4H-Ge (P63/mmc), -1% biaxial strain in the (0001) plane | DFT (PBEsol) | mean atomic volume: 23 Å3/atom; vs experimental value: unstrained Ge (Fd-3m): volume 22.64 Å³/atom (298 K, diffraction)
KErH$_2$ (P-3m1), on the lattice of KLaH2 | DFT (PBE) | D(E) averaged from about 0.2 eV below to about 0.2 eV above E$_F$: 3.223 states/eV per atom | average electron speed at the Fermi level: 0.525 10⁵ m/s | spin polarization P close to the Fermi level: -78.65 % | highest spin moment of any atom: 2.312 Bohr magnetons
NbW2MoS8 (Pmm2) | PBE+D3(BJ) (remark: without LO-TO splitting) | highest Γ-point phonon frequency: 441 cm-1
AlLuO$_3$ (R3c) | DFT (LDA) | hole conductivity effective mass (directional harmonic mean): 1.771 m₀
cinnabar-type HgSe, (0001) plane strained biaxially by +0.5% | SevenNet-l3i5+D3(BJ) (machine-learned potential) | mean atomic volume: 26 Å3/atom; vs experimental value: unstrained HgSe (F-43m): volume 28.15 Å³/atom (diffraction)
Ag$_2$NbO$_6$Ta (R3) | DFT (PBE) | lowest optical phonon frequency at Γ (imaginary shown as negative): 63.06 cm-1
SiGe5P8 (Pm), at 3 GPa | PET-OMat-S (machine-learned potential) | mean atomic volume: 22 Å3/atom
β-MnO$_2$ (P4$_2$/mnm), ε_[001] = +1%, uniaxial | DFT (PBEsol) | a-axis lattice constant: 4.363 Å | length of lattice vector c: 2.860 Å | mass density: 5.303 g cm⁻³ | mean nearest-neighbor separation: 1.873 Å | distance from manganese to the closest atom in its first coordination shell: 1.873 Å | longest Mn–X distance (X = first-shell neighbor): 1.876 Å; vs experimental value: unstrained MnO2 (pyrolusite (β, rutile type), P42/mnm): a = 4.39, c = 2.87 Å; unstrained MnO2 (β, P42/mnm): density 5.03 g/cm³
TaTi$_2$W$_3$ (P3m1), (0001) plane strained biaxially by -0.8% | DFT (PBEsol) | computed electronic band gap: 0.0 eV
rock-salt PbS | DFT (r2SCAN) | mean atomic volume: 26 Å3/atom; vs experimental value: volume 26.06 Å³/atom (250 K, diffraction)
WMoSe2Te2 (P-6m2), +1% biaxial strain in the (0001) plane, other dimensions held | rev-vdW-DF2 | E$_{strained}$ − E$_{unstrained}$: 2.526 meV/atom | average in-plane stress (tensile positive): 1.846 GPa
PdScZn (Cmcm) | DFT (PBE) | computed electronic band gap: 0.0 eV
InAlO3 (P63/mmc) | GLLB-SC | computed direct gap E$_g$,dir: 4.650 eV
Cu$_2$KNbSe$_4$ (Ama2) | DFT (r2SCAN) (remark: doubtful) | conduction-band effective mass: 1.49 m₀
CoFePt$_2$ (Fm$\bar{3}$m) | DFT (PBEsol) (remark: not the ground state) | mean atomic volume: 13 Å3/atom
AsGa$_3$Sb$_2$ (Cc), Cc atomic arrangement | DFT (PBEsol) | mass density: 5.494 g cm⁻³ | mean nearest-neighbor separation: 2.528 Å | a-axis lattice constant: 7.308 Å | cell length b: 12.67 Å | length of lattice vector c: 7.302 Å | β angle of the conventional unit cell: 109.3 °
Mn5Pt2Pd3 (P2/m), +3.6% biaxial strain in the (010) plane | DFT (PBEsol) | D(E) averaged from about 0.2 eV below to about 0.2 eV above E$_F$: 0.493 states/eV per atom | spin polarization P close to the Fermi level: -28.67 % | highest spin moment of any atom: 3.838 Bohr magnetons
Zr3HfO8 (P-4m2) | GW (G₀W₀@PBE) | computed direct gap E$_g$,dir: 5.711 eV
Si$_3$TiV$_4$ (I4/mcm) | DFT (r2SCAN) | D(E) averaged from about 0.4 eV below to about 0.4 eV above E$_F$: 0.761 states/eV per atom
Cd$_2$Sc (I4$_1$/amd) | PET-OMat-S (machine-learned potential) | lowest optical phonon frequency at Γ (imaginary shown as negative): 47.93 cm-1
AuIn$_2$Ni (P2/m), (100) plane strained biaxially by -0.75% | DFT (PBEsol) | D(E) averaged from about 0.4 eV below to about 0.4 eV above E$_F$: 0.385 states/eV per atom | average in-plane stress (tensile positive): -0.812 GPa
CdMgO$_6$W$_2$ (R3) | DFT (PBE) | mean atomic volume: 12 Å3/atom
InO$_6$ScZn$_3$ (R3m), ε_[11$\bar{2}$0] = +3%, uniaxial | DFT (LDA) | computed direct gap E$_g$,dir: 1.033 eV
MnPSe$_3$ (R$\bar{3}$) | rev-vdW-DF2 (remark: doubtful) | hole conductivity effective mass (directional harmonic mean): 1.061 m₀
CO$_2$ (P4$_2$/mnm) | r²SCAN+D4 (remark: doubtful: it includes the strain energy of another functional's geometry) | energy relative to the P41212 phase: 1080 meV/atom
AgNiPt$_2$Si$_4$ (Pm) | MACE-MPA-0 (machine-learned potential) | lowest optical phonon frequency at Γ (imaginary shown as negative): 51.75 cm-1
SnGeSi4N8 (Pm) | DFT (PBEsol) | mean atomic volume: 12 Å3/atom
ordered Sn$_{0.25}$Ge$_{0.75}$Te (C2/m), ε_[001] = +1.6%, uniaxial | DFT (PBEsol) | longest Ge–X distance (X = first-shell neighbor): 3.030 Å | average strain perpendicular to the loading direction: -0.574 %
anatase-type O$_2$Zr, (110) plane strained biaxially by -3% | DFT (LDA) | conduction-band effective mass: 0.56 m₀
Au$_2$Cl$_6$CsLi (I$\bar{4}$m2) | PBEsol+D3(BJ) | lowest optical phonon frequency at Γ (imaginary shown as negative): -168.9 cm-1
wurtzite GaP (P6$_3$mc) | GFN1-xTB (tight binding) | elastic stiffness c44: 32.36 GPa
In2GaAlS6 (R3) | DFT (PBE) | lowest optical phonon frequency at Γ (imaginary shown as negative): 68.42 cm-1